{"formula": "SrPd5", "sg": "P6/mmm", "measured": "volume 18.37 Å³/atom (diffraction)", "xc": "PET-OMAD-S (machine-learned potential)", "volume [Å³/atom]": 18.1}
{"formula": "Na₂HOCl", "sg": "P4mm", "xc": "rVV10", "mean electron effective mass [m_e]": 0.42}
{"formula": "wurtzite BeO", "sg": "P63mc", "measured": "transverse speed of sound 7.411 km/s (wurtzite, 298 K, Hill average of single-crystal elastic constants, ultrasonic pulse), Debye temperature 1173 K", "xc": "DFT (r2SCAN)", "transverse speed of sound in a polycrystal [km/s]": 7.385, "elastic Debye temperature [K]": 1276}
{"formula": "Rh₃IrAl₄", "sg": "P4/mmm", "xc": "DFT (r2SCAN)", "volume [Å³/atom]": 13.3}